* TiRhCoAl (P4mm): DFT (PBE) volume per atom 13.4 A^3/atom
* antifluorite Li₂Se (Fm3̄m): SCAN calculated smallest valence-to-conduction band gap at the same k-point 4.062 eV
* Ta₃Ru₂Al (P4/mmm): r2SCAN meta-GGA bulk modulus 202 GPa
* LaCu2 (P6/mmm): r2SCAN meta-GGA (ρλ)_ab 9.925 10⁻¹⁶ Ω m², ρλ product along [001] 15.84 10⁻¹⁶ Ω m²
* BaAlGe (P-6m2): PET-OMAD-S (machine-learned potential) Voigt–Reuss–Hill shear modulus 34.12 GPa, Hill Young's modulus EH 81.61 GPa, C11 102.7 GPa, C12 30.13 GPa, C13 20.30 GPa, C33 66.81 GPa
* B2 RhY: DFT (PBEsol) volume per atom 19.4 A^3/atom; vs measured: volume = 19.77 Å³/atom (diffraction)
* hcp Zn, -2.4% biaxial strain parallel to (0001): DFT (PBEsol) cell parameter a 2.571 Å, unit cell dimension c 5.052 Å, volumetric mass density 7.510 g/cc, average nearest-neighbour interatomic distance 2.571 Å, minimum distance from Zn to its nearest neighbors 2.571 Å, distance from Zn to its farthest first-shell neighbor 2.930 Å; vs measured: unstrained Zn (P63/mmc): density = 7130 kg/m³ (293 K); unstrained Zn (hcp, P63/mmc): a = 2.66, c = 4.96 Å
* c-BP: r²SCAN+D3(BJ) volume per atom 11.5 A^3/atom; vs measured: volume = 11.77 Å³/atom (diffraction)